First-principles data

At the DFT-r2SCAN level, Ti5AlC3H [R3m] (remark: the magnetic order is undecided) shows a magnetic moment of 0.07 μB per atom.
According to r2SCAN+D4, YSeCl [Pmmn, no. 59] has a volume of 28.9 Å³ per atom.
According to DFT-r2SCAN, ScMoGaC [P6₃mc, no. 186] (remark: the magnetic order is undecided) has a magnetic moment of 0.03 μB per atom.
At the DFT-r2SCAN level, LiPbLaCl₆ [P3, no. 143] shows an electronic permittivity by r2SCAN of 4.03.
According to HSE06+D3, ZrSe₃ [P2₁/m, no. 11] has a formation energy of -1.26 eV per atom.
At the DFT-r2SCAN level, SrGeO₃ [Pm3̄m, no. 221] shows a density of 6.29 g/cm³, an energy above competing phases of 84 meV/atom and a cohesive energy of 5.28 eV/atom. As measured, SrGeO3 (triclinic, P-1) has a density of 4.47 g/cm³ (direct density measurement).
According to DFT-r2SCAN, LiCaAl₂ [R3̄m, no. 166] has a volume of 20.6 Å³ per atom.
At the DFT-r2SCAN level, Mg₄BeSi₁₀O₂₅ [Ccc2, no. 37] (remark: without LO-TO splitting) shows a highest zone-center phonon of 1256 cm⁻¹.
According to the Bethe-Salpeter equation (on r2SCAN's bands), Cs₂NaRhCl₆ [Fm3̄m, no. 225] has a binding energy of the lowest singlet exciton by the Bethe-Salpeter equation of 2.059 eV and a height of the lowest singlet exciton above the lowest triplet of 416.5 meV.
At the rev-vdW-DF2 level, KAs₄O₆I [P6/mmm, no. 191] shows a formation energy of -1.35 eV per atom.
At the DFT-r2SCAN level, HgSi₂O₄ [Imma, no. 74] (remark: or more) shows a hole mass in the heaviest direction of 50 mₑ.
According to DFT-PBEsol, MgTi2CdC [P3m1] has a density of 5.10 g/cm³ and a states at Fermi level of 0.47 per eV per atom.
According to r2SCAN+rVV10, K₂Ti₃O₇ [P2₁/m, no. 11] has a volume of 13.2 Å³ per atom.
According to r2SCAN with independent particles and HSE06's gap, at long wavelengths, α-Ge₃N₄ has a long-wave birefringence by independent particles of 0.007 and a long-wave refractive index by independent particles of 2.09. When Ge3N4 (Fd-3m) is measured, the refractive index is 2.4 (Brillouin scattering combined with laser ultrasonics).
According to DFT-r2SCAN, Na2Hf2Sb2O [I4/mmm] has a density of 6.95 g/cm³, a cohesive energy of 4.51 eV/atom and a states at Fermi level of 0.415 per eV per atom.
At the a learned potential, on a structure that the potential relaxed and DFT didn't level, CsNi₂Ru₂As₃ [P4mm, no. 99] shows a volume by a learned potential, on a structure that it relaxed and DFT didn't of 19.59 Å³ per atom, a formation energy by a learned potential, on a structure that it relaxed and DFT didn't of -0.264 eV per atom and an energy above rivals by a learned potential, on a structure that it relaxed and DFT didn't of 123 meV per atom.